Simulation summary

[r²SCAN] HfTi2MoSi8 [Pm]: density = 5.620 g/cm³, mean distance to the nearest neighbour = 2.503 Å, lattice constant a = 7.069 Å, lattice constant b = 3.574 Å, lattice constant c = 7.180 Å, β of the conventional cell = 104.3 °
[rev-vdW-DF2] MgGeO2 [No. 129]: density = 3.469 g/cm³, mean distance to the nearest neighbour = 2.053 Å, lattice constant a = 3.882 Å, lattice constant c = 8.192 Å, mean distance from the Ge site to its 4 nearest neighbours = 2.155 Å
[PBE+D3(BJ)] ordered NbS1.5Se0.5 [No. 156]: density = 5.166 g/cm³, mean distance to the nearest neighbour = 2.486 Å, lattice constant a = 3.332 Å, lattice constant c = 12.06 Å, mean distance from the Nb site to its 6 nearest neighbours = 2.498 Å
[PBEsol] NiGe [No. 194]: density = 8.013 g/cm³, mean distance to the nearest neighbour = 2.405 Å, lattice constant a = 3.595 Å, lattice constant c = 4.863 Å, shortest distance from Ni to another atom = 2.405 Å
[PBEsol] RuCoNiAl6 [No. 44]: density = 4.566 g/cm³, mean distance to the nearest neighbour = 2.442 Å, lattice constant a = 4.011 Å, lattice constant b = 5.709 Å, lattice constant c = 12.09 Å, mean distance from the Al site to its first shell of neighbours = 2.685 Å
[PBE] Gd3ZnC [No. 221]: density = 7.567 g/cm³, mean distance to the nearest neighbour = 2.674 Å, lattice constant a = 4.939 Å, mean distance from the Zn site to its 12 nearest neighbours = 3.493 Å
[r²SCAN] AlB2-type ZrB2 [P6/mmm]: density = 6.071 g/cm³, mean distance to the nearest neighbour = 2.069 Å, lattice constant a = 3.168 Å, lattice constant c = 3.552 Å, mean distance from the Zr site to its 12 nearest neighbours = 2.549 Å; vs experimental value: density 6.1 g/cm³ (pore-free), a = 3.167, c = 3.531 Å (AlB2-type hexagonal (C32), ceramic, X-ray diffraction)
[PBEsol] Zr2GeSiO8 [No. 82]: density = 5.630 g/cm³, mean distance to the nearest neighbour = 1.790 Å, lattice constant a = 4.805 Å, lattice constant c = 10.51 Å, mean distance from the Zr site to its 8 nearest neighbours = 2.200 Å
[PBEsol] PbAl2ZrO6 [No. 123]: density = 7.369 g/cm³, mean distance to the nearest neighbour = 1.983 Å, lattice constant a = 3.684 Å, lattice constant c = 7.443 Å, mean distance from the Pb site to its 12 nearest neighbours = 2.744 Å
[rev-vdW-DF2] WV3Se6Te2 [P3m1]: density = 6.878 g/cm³, mean distance to the nearest neighbour = 2.539 Å, lattice constant a = 3.374 Å, lattice constant c = 26.09 Å, mean distance from the V site to its 6 nearest neighbours = 2.557 Å
[PBEsol] HfMoS3 [No. 11]: density = 7.089 g/cm³, mean distance to the nearest neighbour = 2.449 Å, lattice constant a = 6.168 Å, lattice constant b = 3.296 Å, lattice constant c = 8.866 Å, β of the conventional cell = 105.6 °
[r²SCAN] Mg2Co3O5 [No. 44]: density = 4.392 g/cm³, mean distance to the nearest neighbour = 1.931 Å, lattice constant a = 3.194 Å, lattice constant b = 15.95 Å, lattice constant c = 4.534 Å, mean distance from the Co site to its 4 nearest neighbours = 1.972 Å
[PBEsol] V3Mo2N5 [No. 166]: density = 7.620 g/cm³, mean distance to the nearest neighbour = 2.057 Å, lattice constant a = 2.889 Å, lattice constant c = 37.52 Å, mean distance from the V site to its 6 nearest neighbours = 2.039 Å
[PBE] NiCd2ZnSe4 [No. 6]: density = 5.388 g/cm³, mean distance to the nearest neighbour = 2.483 Å, lattice constant a = 6.823 Å, lattice constant b = 4.152 Å, lattice constant c = 7.231 Å, β of the conventional cell = 90.37 °
[r²SCAN] wurtzite BN: density = 3.495 g/cm³, mean distance to the nearest neighbour = 1.561 Å, lattice constant a = 2.544 Å, lattice constant c = 4.208 Å, mean distance from the B site to its 4 nearest neighbours = 1.565 Å; vs experimental value: density 3.48 g/cm³ (wurtzite, 300 K), a = 2.55, c = 4.213 Å (w-BN, 298 K, X-ray structural analysis)
[PBEsol] ZrMoS5 [I4mm]: density = 2.381 g/cm³, mean distance to the nearest neighbour = 2.276 Å, lattice constant a = 6.429 Å, lattice constant c = 11.72 Å, mean distance from the S site to its 2 nearest neighbours = 2.348 Å
[PBEsol] Cd2SbCl [R3m]: density = 4.907 g/cm³, mean distance to the nearest neighbour = 2.745 Å, lattice constant a = 4.670 Å, lattice constant c = 20.53 Å, mean distance from the Sb site to its 4 nearest neighbours = 2.716 Å
[PBEsol] CsLiMoS4 [No. 216]: density = 2.187 g/cm³, mean distance to the nearest neighbour = 2.494 Å, lattice constant a = 10.34 Å, mean distance from the S site to its 2 nearest neighbours = 2.239 Å
[PBE] Ba2PTaS6 [No. 148]: density = 4.871 g/cm³, mean distance to the nearest neighbour = 2.596 Å, lattice constant a = 6.950 Å, lattice constant c = 16.60 Å, mean distance from the P site to its 6 nearest neighbours = 2.458 Å
[PBEsol] B2NAs [No. 156]: density = 4.770 g/cm³, mean distance to the nearest neighbour = 1.719 Å, lattice constant a = 2.982 Å, lattice constant c = 4.999 Å, mean distance from the As site to its 4 nearest neighbours = 1.964 Å
[PBEsol] Fe13Pt3 [No. 123]: density = 11.16 g/cm³, mean distance to the nearest neighbour = 2.485 Å, lattice constant a = 5.776 Å, lattice constant c = 5.850 Å, mean distance from the Pt site to its 8 nearest neighbours = 2.530 Å
[PBE] LiCu2Zn [No. 123]: density = 6.516 g/cm³, mean distance to the nearest neighbour = 2.614 Å, lattice constant a = 3.720 Å, lattice constant c = 3.672 Å, mean distance from the Li site to its 12 nearest neighbours = 2.619 Å
[PBEsol] YAlN2 [P4/mmm]: density = 5.003 g/cm³, mean distance to the nearest neighbour = 2.277 Å, lattice constant a = 3.239 Å, lattice constant c = 4.554 Å, mean distance from the Al site to its 6 nearest neighbours = 2.286 Å
[PBE] Rh3Ge [Pm-3m] (remark: doubtful): density = 11.07 g/cm³